Cr₃TiO₆ in R3, uniaxially strained by -2% along [11̄00]
functional: PBEsol
cell volume per atom: 9.5 Å^3/atom

Sn2Ge2SSe7 in Cm, +2% uniaxial strain along [001]
functional: PBE+D3(BJ)
a: 24.41 Å
b-axis length: 3.685 Å
cell length c: 6.543 Å
density: 5.648 g/cm3
mean nearest-neighbour (NN) spacing: 2.597 Å
shortest Sn–neighbor distance in the first coordination shell: 2.618 Å

NbBiBa₂O₆ in P4/mmm
functional: LDA
DOS near EF (about ±0.2 eV): 0.140 states/eV per atom

ZnSe (zinc(II) selenide), (001) in-plane biaxial strain of +3.6%
functional: PBEsol
remark: doubtful
mean clamped-ion dielectric constant: 7.688
zero-frequency electronic refractive index (directional average): 2.773
expt.: unstrained ZnSe (F-43m): refractive index 2.44 (at 2300 nm); unstrained ZnSe (cubic, F-43m): electronic permittivity 5.9

niningerite (magnesium sulphide), at a pressure of 5 GPa
functional: PET-OMAD-S (machine-learned potential)
cell volume per atom: 16.4 Å^3/atom
expt.: MgS (Fm-3m) at ambient pressure: volume 17.61 Å³/atom (diffraction)

GeSi₁₁ in P3m1, lattice fixed to that of SnSi₁₁
functional: GFN1-xTB (tight binding)
calculated energy band gap: 0.54 eV

PtSSe, freestanding sheet, ε_biax = +3% in plane
functional: r2SCAN
valence band maximum below the vacuum level: 6.16 eV

TiS2, sheet, on the lattice of TiSe2
functional: PBE
calculated energy band gap: 0.43 eV

In₂Zn₃S₆ in P3m1, (0001) in-plane biaxial strain of +1.2%
functional: PBE+D3(BJ)
cell volume per atom: 21.6 Å^3/atom
expt.: unstrained In2Zn3S6 (P3m1): volume 22.29 Å³/atom (diffraction)

AuMnSb in P4/nmm
functional: PBEsol
remark: not the ground state
net magnetization: 1.02 μB per atom

matlockite-type SrFBr in P4/nmm
functional: PET-OMAD-S (machine-learned potential)
cell volume per atom: 21.2 Å^3/atom

ordered LiCl₀.₇₅Br₀.₂₅ in C2/m
functional: PBEsol+D3(BJ)
remark: doubtful: it includes the strain energy of another functional's geometry
formation enthalpy: -1.94 eV atom⁻¹

ZrGeSi2O8 in R3m
functional: PBE
electron band mass: 0.65 m_0

VTaO4 in Cmmm
functional: r2SCAN
remark: doubtful: it includes the strain energy of another functional's geometry
energy difference ΔE with respect to the Cmc21 phase: -135.3 meV atom⁻¹

TiTaWSi6 in P2, +3% uniaxial strain along [001]
functional: PBEsol
cell volume per atom: 14.1 Å^3/atom

Ni₂BaAs₂ in C2/m, +2% equibiaxial strain in (001), other strain components zero
functional: LDA
DOS near EF (about ±0.2 eV): 0.761 states/eV per atom

NiFeBa₄O₈ in Pc, (001) in-plane biaxial strain of +2.25%
functional: PBE
maximum atom-resolved spin moment: 2.587 μB
elastic strain energy: 3.077 meV atom⁻¹
mean in-plane stress (negative in compression): 1.657 GPa

Sb₃B₅As₈ in Pm, lattice fixed to that of Al₃B₅As₈
functional: r2SCAN
calculated energy band gap: 0.00 eV

Zn₂Cd₃MgS₆ in P3m1
functional: PBE
a: 4.036 Å
cell length c: 19.95 Å
density: 4.040 g/cm3
mean nearest-neighbour (NN) spacing: 2.451 Å
shortest Mg–neighbor distance in the first coordination shell: 2.458 Å
largest Mg–ligand distance in the first coordination shell: 2.464 Å

t-tellurium, at a pressure of 4 GPa
functional: r²SCAN+rVV10+SOC
lowest Γ-point phonon frequency excluding acoustic modes (imaginary reported as negative): 87.41 cm⁻¹

ZnMnSb₂O₇ in C2, uniaxially strained by +1.6% along [010]
functional: PBE
a: 6.361 Å
b-axis length: 9.822 Å
cell length c: 5.334 Å
density: 4.764 g/cm3
mean nearest-neighbour (NN) spacing: 1.961 Å
shortest Sb–neighbor distance in the first coordination shell: 1.919 Å

HfSnO4 in Pm
functional: SevenNet-l3i5 (machine-learned potential)
remark: doubtful: it relaxed to a cell whose proportions differ from the given one's by over 8%
energy relative to the P21/m ordering with 40% unlike pairs: 5.554 meV atom⁻¹

CuLu₃S₃Te₂ in P6̄2m, (101̄0) in-plane biaxial strain of +1.5%
functional: PBE
calculated energy band gap: 1.57 eV

Cu₃Ni₄Co₃ in P3m1
functional: EAM (force field)
cell volume per atom: 11.3 Å^3/atom